{"formula": "IrTeCl", "sg": "C2/m", "xc": "r2SCAN+rVV10", "calculated band gap [eV]": 1.1}
{"formula": "GaCrSe3", "sg": "R3m", "xc": "r2SCAN+rVV10", "remark": "the magnetic order is undecided", "magnetic moment [μB per atom]": 0.6}
{"formula": "Pb2ZnF6", "sg": "P2_1/c", "xc": "DFT-r2SCAN", "formation energy [eV per atom]": -2.6}
{"formula": "U3Si2C2", "sg": "I4/mmm", "xc": "DFT-r2SCAN", "energy given off in reacting with ice [eV per molecule]": 3.44}
{"formula": "CeYCSe", "sg": "R3m", "xc": "DFT-PBE", "formation energy [eV per atom]": -1.1}
{"formula": "Zn3In2S6", "sg": "P3m1", "case": "no spin", "xc": "r2SCAN+rVV10", "formation energy [eV per atom]": -0.8}
{"formula": "cupric chloride (CuCl2)", "sg": "P2_1/c", "xc": "r2SCAN+D4", "largest atomic moment [μB]": 0.48, "magnetisation [T]": 0.00, "lead of parallel spins over the best other order [meV per magnetic atom]": -57.1, "experiment": "CuCl2 (C2/m): ordered moment 0.5 μB (for Cu, at 2 K, by neutron diffraction, on a powder)"}
{"formula": "Ag2TeS4", "sg": "C2", "xc": "DFT-PBE", "density [g/cm³]": 3.58, "energy above competing phases [meV/atom]": 42, "cohesive energy [eV/atom]": 2.80}
{"formula": "Te2Br", "sg": "P-1", "xc": "rev-vdW-DF2", "density [g/cm³]": 5.31, "energy above competing phases [meV/atom]": 117, "experiment": "Te2Br (orthorhombic, Pnma): density 5.8 g/cm³"}
{"formula": "Sr2FeRuO6", "sg": "P4/mbm", "xc": "DFT-r2SCAN", "volume [Å³ per atom]": 12}
{"formula": "Fe4O6·3H2O", "sg": "P1", "xc": "r2SCAN+rVV10", "formation energy [eV per atom]": -1.3}
{"formula": "Lu2SbSe2I5", "sg": "Pm", "xc": "DFT-HSE06", "calculated least direct gap [eV]": 1.70}
{"formula": "Ba3VO5", "sg": "I4/mcm", "xc": "r2SCAN+U", "formation energy [eV per atom]": -2.9}
{"formula": "CaCo5", "sg": "P6/mmm", "xc": "DFT-r2SCAN", "density [g/cm³]": 6.60, "energy above competing phases [meV/atom]": 81, "cohesive energy [eV/atom]": 4.21, "states at Fermi level [per eV per atom]": 0.90}
{"formula": "B2 TaRu", "xc": "DFT-PBE", "density [g/cm³]": 14.65, "cohesive energy [eV/atom]": 7.72, "states at Fermi level [per eV per atom]": 1.74, "experiment": "TaRu (L1_0, P4/mmm): density 14.83 g/cm³"}
{"formula": "Na4MgNi3O8", "sg": "R-3m", "xc": "DFT-r2SCAN", "formation energy [eV per atom]": -1.6}
{"formula": "TiNi2ZnSb2", "sg": "I-42d", "xc": "DFT-PBE", "volume [Å³ per atom]": 18}
{"formula": "MnFeCrTcO6", "sg": "R3", "xc": "r2SCAN+U", "density [g/cm³]": 5.65, "energy above competing phases [meV/atom]": 51}
{"formula": "Y2Pt2Pb", "sg": "P4/mbm", "xc": "DFT-r2SCAN", "bulk modulus [GPa]": 103}
{"formula": "LiCrS2", "sg": "P-3m1", "xc": "DFT-r2SCAN", "calculated band gap [eV]": 1.8}
{"formula": "KMoO3", "sg": "Pm-3m", "xc": "r2SCAN+U", "volume [Å³ per atom]": 12}
{"formula": "WAsOF7", "sg": "P-1", "xc": "r2SCAN+D4", "density [g/cm³]": 4.53}
{"formula": "NaAg2AlF6", "sg": "Fm-3m", "xc": "DFT-r2SCAN", "volume [Å³ per atom]": 12}
{"formula": "AlSiTe3", "sg": "P-31m", "xc": "r2SCAN+rVV10", "energy given off on taking up O2 [eV per molecule]": 9.38, "mass that the first step takes up as O2 [%]": 5.5}